LDA+U run on CuSe2O5 (C2/c), +0.75% biaxial strain in the (010) plane (remark: not the ground state) finished: highest spin magnetic moment among all atomic sites = 0.000 Bohr magnetons [measured: unstrained CuSe2O5 (monoclinic, C2/c): ordered moment = 0.52 μB (single crystal, for Cu, 6 K, single-crystal neutron diffraction)]
PBE+U run on FeSbO4 (F222, orthorhombic), +2.4% biaxial strain in the (100) plane finished: highest spin magnetic moment among all atomic sites = 4.226 Bohr magnetons
DFT (PBE) run on Mn2IrSi2 (Pnnm) finished: highest spin magnetic moment among all atomic sites = 2.980 Bohr magnetons
WC run on Mo2Co (Fm-3m) (remark: not the ground state; doubtful) finished: highest spin magnetic moment among all atomic sites = 0.000 Bohr magnetons
HSEsol run on VSn2S6 (P-3m1, trigonal), at 3 GPa finished: highest spin magnetic moment among all atomic sites = 1.282 Bohr magnetons
LAK run on Mn3Sn (P6_3/mmc, hexagonal) finished: highest spin magnetic moment among all atomic sites = 3.129 Bohr magnetons [measured: ordered moment = 3 μB (for Mn, by neutron diffraction)]
PBE+U run on LiEu2Si3 (C2/m, monoclinic) finished: highest spin magnetic moment among all atomic sites = 6.730 Bohr magnetons
DFT (r2SCAN) run on lepidocrocite (HFeO2) (Cmcm, orthorhombic), at 2.5 GPa (remark: not the ground state) finished: highest spin magnetic moment among all atomic sites = 4.175 Bohr magnetons [measured: HFeO2 (Pnma) at ambient pressure: ordered moment = 3.8 μB (powder, for Fe, quoted from Bocquet and Kennedy)]
DFT (PBEsol) run on VO2 (Pnma, orthorhombic), +5.4% shear strain between [100] and [001] finished: highest spin magnetic moment among all atomic sites = 1.030 Bohr magnetons, energy difference ΔE with respect to the unstrained lattice = 4.026 meV atom⁻¹, shearing stress = 1.544 GPa
PW91 run on LiFeS2 (C2/m, monoclinic), +3% biaxial strain in the (001) plane finished: highest spin magnetic moment among all atomic sites = 0.900 Bohr magnetons
r2SCAN+rVV10 run on orthorhombic FeSe (Cmme) finished: highest spin magnetic moment among all atomic sites = 2.887 Bohr magnetons
DFT (r2SCAN) run on cubic SrVO3, spins ferromagnetic (remark: doubtful) finished: highest spin magnetic moment among all atomic sites = 1.017 Bohr magnetons
DFT (PBEsol) run on Li2MnSiO4 (Fmm2, orthorhombic), -0.5% biaxial strain in the (100) plane finished: highest spin magnetic moment among all atomic sites = 4.335 Bohr magnetons, energy difference ΔE with respect to the unstrained lattice = 0.395 meV atom⁻¹, avg. in-plane stress (+ = tension) = -0.863 GPa
PBE+U run on Co2Al2O5 (P6_3/mmc, hexagonal) finished: highest spin magnetic moment among all atomic sites = 2.680 Bohr magnetons
DFT (PBE) run on BaSrRhO4 (I4mm, tetragonal) (remark: doubtful) finished: highest spin magnetic moment among all atomic sites = 0.649 Bohr magnetons
DFT (r2SCAN) run on PtNi4Cu5 (P4/mmm) finished: highest spin magnetic moment among all atomic sites = 0.367 Bohr magnetons
PBE+U run on Sr2V3Ag2O10 (Fmm2, orthorhombic) finished: highest spin magnetic moment among all atomic sites = 0.980 Bohr magnetons
DFT (PBEsol) run on ScLaBiFeO6 (R3) (remark: not the ground state) finished: highest spin magnetic moment among all atomic sites = 3.671 Bohr magnetons
hybrid DFT (HSE06) run on BiMnSe3 (C2/m, monoclinic) finished: highest spin magnetic moment among all atomic sites = 3.702 Bohr magnetons
DFT (PBE) run on LaNi3B (Imma, orthorhombic) finished: highest spin magnetic moment among all atomic sites = 0.000 Bohr magnetons
PBE+U run on HgInNiO4 (Imma, orthorhombic) finished: highest spin magnetic moment among all atomic sites = 1.500 Bohr magnetons
rVV10 run on FeOCl (P2/c), -0.5% uniaxial strain along [100] finished: highest spin magnetic moment among all atomic sites = 3.328 Bohr magnetons, energy difference ΔE with respect to the unstrained lattice = 0.125 meV atom⁻¹, stress along the uniaxial loading direction (positive for tension) = -0.489 GPa
DFT (PBEsol) run on SrCaMn2O6 (P4/mmm) (remark: not the ground state) finished: highest spin magnetic moment among all atomic sites = 2.583 Bohr magnetons
hybrid DFT (HSE06) run on H4MnO2BrCl (Cm) finished: highest spin magnetic moment among all atomic sites = 4.599 Bohr magnetons